At the PBE level, ordered PbS$_{0.6}$Te$_{0.4}$ (space group R$\bar{3}$m) (remark: doubtful) shows an average electron effective mass of 0.13 m₀.

At the PBE+D3(BJ) level, the (110) face of stishovite (O$_{2}$Si) (film 12.0 angstroms in thickness) (remark: doubtful: it includes the strain energy of another functional's geometry) shows a surface energy σ of 1.5 J/m^2. Experimentally, O2Si (amorphous) has a mean surface energy of 0.27 J/m² (surface enthalpy).

At the LDA level, a neutral Ni monovacancy (site 4 of 4) in Ni$_{5}$Pt$_{3}$Si$_{8}$ (space group Cm) (relative to the pure elements, supercell of 32 atoms) (remark: doubtful: it includes the strain energy of another functional's geometry) shows an E$_{f}$ of 1.8 eV.

According to r2SCAN, a neutral P monovacancy (next to 1 Al and 3 B) in ordered In$_{0.5}$Al$_{0.5}$BP$_{2}$ (space group R3m) (calculated in a cell of 32 atoms) has a DOS within ~0.4 eV of E$_{F}$ of 0.126 states/eV per atom.

At the PET-OMat-S (machine-learned potential) level, the (11-20) surface of PbGeCSi (space group R3m) (7.6 Å film) shows a surface energy σ of 0.8 J/m^2.

According to revPBE, Cl substituting for O (next to 1 W) in K$_{2}$O$_{6}$TiW (space group Amm2) (1 of 18 replaced) has a DOS within ~0.4 eV of E$_{F}$ of 0.036 states/eV per atom.

According to PBEsol, ordered Hf$_{0.25}$Zr$_{0.75}$O$_{2}$ (space group I$\bar{4}$2m) has a density of 7.263 g/cm^3, a nearest-neighbor distance averaged over all atoms of 2.069 Å, an a of 5.063 Å, a unit cell dimension c of 10.35 Å, a mean interatomic distance between zirconium and its 4 nearest neighbouring atoms of 2.073 Å and a mean interatomic distance between hafnium and its 4 nearest neighbouring atoms of 2.064 Å.

At the optB88-vdW level, a nanosheet of Mo$_{2}$S$_{6}$W (space group Cm) (1 layer thick) shows an ionisation energy of 6.1 eV.

According to PBE, the (110) face of zinc-blende NNb (space group F$\bar{4}$3m) (film 13.5 angstroms in thickness) has a work function of 4.0 eV. As measured, NNb (phase not stated) has a work function of 3.92 eV.

At the r2SCAN level, monoclinic Cr$_{3}$Te$_{4}$ shows a DOS within ~0.2 eV of E$_{F}$ of 0.285 states/eV per atom, a spin polarisation near the Fermi level of 97.64 % and a largest atomic spin magnetic moment of 3.543 μB. As measured, it has an ordered moment of 2.68 μB (monoclinic, single crystal, for Cr, 3 K, field-dependent magnetization M(H)).

At the PBE level, In substituting for Si in willemite-II Si3N4 (space group I-43d) (1 in 12) shows a net μ$_{spin}$ per cell of 0.999 μB and a largest atomic spin magnetic moment of 0.081 μB.

According to optB88-vdW, a neutral S monovacancy in 2H-S$_{2}$W (space group P6$_{3}$/mmc) (24-atom cell, S-rich growth conditions) has an E$_{f}$ of 3.5 eV.

According to rev-vdW-DF2, a nanosheet of PdPtS$_{2}$Se$_{2}$ (space group Pc) (2 layers thick) has an E$_{vac}$ − E$_{CBM}$ of 4.7 eV.

At the LDA level, the (100) face of Al$_{5}$In$_{2}$ (space group C2/m) (film 8.9 angstroms in thickness) shows a nearest-neighbor distance averaged over all atoms of 2.800 Å, a vertical distance between the film's topmost and bottommost nuclei of 8.111 Å and a shortest interatomic distance of 2.716 Å.

At the PBEsol+D3(BJ) level, a nanosheet of ordered Mg$_{0.5}$Hg$_{0.5}$I$_{2}$ (space group P2$_{1}$/m) (1 layer thick) shows an E$_{vac}$ − E$_{CBM}$ of 4.2 eV.

At the PBE level, FeS (space group P4/nmm) (remark: doubtful: it includes the strain energy of another functional's geometry) shows a formation energy from the elements of -0.5 eV/atom. When FeS (α, P-62c) is measured, the formation enthalpy is -100 kJ/mol (298 K).

According to HSE06, ordered Cd$_{0.75}$Hg$_{0.25}$Se (space group P$\bar{4}$3m) has a calculated band gap E$_{g}$ of 1.0 eV.

At the LAK level, a nanosheet of Ge$_{2}$S$_{5}$Sc$_{2}$ (space group P$\bar{3}$m1) (1 layer thick) (remark: doubtful: it includes the strain energy of another functional's geometry) shows a formation energy from the elements of -1.2 eV/atom.

According to LDA, a nanosheet of GaTaTe$_{4}$ (space group P2/m) (1 layer thick) has a work function of 5.1 eV.

At the PBE level, the (11$\bar{2}$0) face of WC-type NW (film 7.2 angstroms in thickness) shows a surface energy σ of 1.8 J/m^2.

At the PBE level, the (010) face of ordered Hf$_{0.5}$Zr$_{0.5}$O$_{2}$ (space group Pc) (film 15.9 angstroms in thickness) shows an ionisation energy of 7.2 eV.

At the LDA level, the (010) face of Ge$_{2}$PdPt (space group P2$_{1}$/m) (film 7.3 angstroms in thickness) shows a work function of 4.9 eV.

At the PBE level, the (010) face of Al$_{6}$TiW (space group C2/m) (film 5.7 angstroms in thickness) shows a calculated band gap E$_{g}$ of 0.0 eV.

At the r2SCAN level, ordered Mg$_{0.5}$Zn$_{0.5}$VF$_{5}$ (space group C2) shows a mean interatomic distance between magnesium and its 5 nearest neighbouring atoms of 1.978 Å and a mean interatomic distance between zinc and its 5 nearest neighbouring atoms of 2.005 Å.

According to r2SCAN, Si substituting for P in SD-Li$_{2}$NO$_{2}$P (1 of 6 replaced) has a substitutional energy of 1.2 eV.

At the PBEsol level, the (100) face of H$_{4}$K$_{2}$Pt (space group I4/mmm) (film 11.4 angstroms in thickness) shows a vertical distance between the film's topmost and bottommost nuclei of 10.60 Å and a shortest interatomic distance of 1.638 Å.

At the AM05 level, the (10$\bar{1}$0) face of wurtzite BP (film 11.0 angstroms in thickness) shows a calculated smallest direct gap of 1.388 eV. Measurements on BP (F-43m) find a smallest direct gap of 4.25 eV (film, photo- and electroreflectance).

According to PBEsol, WMoC (space group P3m1) has a DOS within ~0.2 eV of E$_{F}$ of 0.463 states/eV per atom, a mean magnitude of the group velocity on the Fermi surface of 6.595 10⁵ m/s, a polycrystalline shear modulus in the Voigt-Reuss-Hill approximation of 161.3 GPa, an E$_{Hill}$ of 413.0 GPa, a C$_{11}$ of 527.7 GPa and a C$_{12}$ of 153.7 GPa.

According to PET-OMAD-S (machine-learned potential), a neutral Te monovacancy (next to 3 Sb) in Ge$_{2}$SbScTe$_{5}$ (space group P3m1) (relative to the pure elements, supercell of 36 atoms) (remark: doubtful: it includes the strain energy of another functional's geometry) has an E$_{f}$ of 1.4 eV.

According to r2SCAN, the (110) face of GePdY (space group F$\bar{4}$3m) (film 4.5 angstroms in thickness) has a DOS within ~0.2 eV of E$_{F}$ of 0.824 states/eV per atom.

At the r2SCAN level, C$_{2}$Zr$_{3}$ (space group R$\bar{3}$c) shows an a of 5.748 Å, a unit cell dimension c of 16.23 Å, a density of 6.385 g/cm^3, a nearest-neighbor distance averaged over all atoms of 2.320 Å and a shortest interatomic distance of 2.320 Å.

According to PET-OMat-S (machine-learned potential), Sn substituting for P (site 4 of 6) in ordered In$_{0.5}$Ga$_{0.5}$P (space group Pm) (1 of 12 replaced) has a substitutional energy of 1.9 eV.